Calculated properties

Calculations on Sr2AuGa3 [P-6m2] with r2SCAN yield a density of 6.308 g/cm³, a mean distance to the nearest neighbour of 2.833 Å, a lattice constant a of 4.455 Å, a lattice constant c of 8.904 Å and a mean distance from the Au site to its 3 nearest neighbours of 2.572 Å. Calculations on TaTiWMo [P4mm] with r2SCAN yield a density of 12.96 g/cm³, a mean distance to the nearest neighbour of 2.762 Å, a lattice constant a of 3.198 Å, a lattice constant c of 6.372 Å and a mean distance from the Ti site to its 8 nearest neighbours of 2.763 Å. With r2SCAN, we obtain for NaLaSe2 [R-3m] a density of 4.644 g/cm³, a mean distance to the nearest neighbour of 3.039 Å, a lattice constant a of 4.371 Å, a lattice constant c of 20.74 Å and a mean distance from the Se site to its 6 nearest neighbours of 3.059 Å. Experiment gives it a = 4.35, c = 20.808 Å (powder X-ray diffraction). With r2SCAN, we obtain for K2HfBr6 [C2/m] a density of 4.051 g/cm³, a mean distance to the nearest neighbour of 2.772 Å, a lattice constant a of 12.95 Å, a lattice constant b of 7.499 Å, a lattice constant c of 7.652 Å and a β of the conventional cell of 125.7 °. With r2SCAN, we obtain for RbScGeBr2Cl4 [C2] a density of 2.830 g/cm³, a mean distance to the nearest neighbour of 2.637 Å, a lattice constant a of 6.953 Å, a lattice constant b of 11.65 Å, a lattice constant c of 7.331 Å and a β of the conventional cell of 93.73 °. With r2SCAN, we obtain for BeTlAlSe4 [I-4] a density of 5.314 g/cm³, a mean distance to the nearest neighbour of 2.335 Å, a lattice constant a of 5.701 Å, a lattice constant c of 10.70 Å and a mean distance from the Tl site to its 4 nearest neighbours of 2.674 Å. With r2SCAN, we obtain for Ba2Te2SeS3 [Fmm2] a density of 4.974 g/cm³, a mean distance to the nearest neighbour of 2.834 Å, a lattice constant a of 10.46 Å, a lattice constant b of 10.53 Å, a lattice constant c of 8.540 Å and a mean distance from Se to its 2 nearest neighbours of 2.763 Å. Calculations on TiPdPtGa [F-43m] with r2SCAN yield a density of 11.55 g/cm³, a mean distance to the nearest neighbour of 2.694 Å, a lattice constant a of 6.222 Å and a mean distance from the Pt site to its 8 nearest neighbours of 2.694 Å. With r2SCAN, we obtain for vacancy-ordered double perovskite rubidium hexabromotellurate(IV) [Fm-3m] a density of 4.032 g/cm³, a mean distance to the nearest neighbour of 2.964 Å, a lattice constant a of 10.86 Å and a mean distance from the Rb site to its 12 nearest neighbours of 3.840 Å. As measured, Rb2TeBr6 (Fm-3m) has a = 10.713 Å (X-ray diffraction). With r2SCAN, we obtain for ordered ZnS0.25Te0.75 [Pmm2] a density of 5.378 g/cm³, a mean distance to the nearest neighbour of 2.497 Å, a lattice constant a of 4.205 Å, a lattice constant b of 8.428 Å, a lattice constant c of 5.894 Å and a mean distance from Zn to its 4 nearest neighbours of 2.574 Å. Calculations on RuAl7 [Pmmm] with r2SCAN yield a density of 3.973 g/cm³, a mean distance to the nearest neighbour of 2.658 Å, a lattice constant a of 2.930 Å, a lattice constant b of 3.757 Å, a lattice constant c of 11.01 Å and a mean distance from the Ru site to its 12 nearest neighbours of 2.723 Å. With r2SCAN, we obtain for LaCd2SnGe [I4mm] a density of 7.348 g/cm³, a mean distance to the nearest neighbour of 2.898 Å, a lattice constant a of 4.404 Å, a lattice constant c of 12.94 Å and a mean distance from the Cd site to its 4 nearest neighbours of 2.884 Å.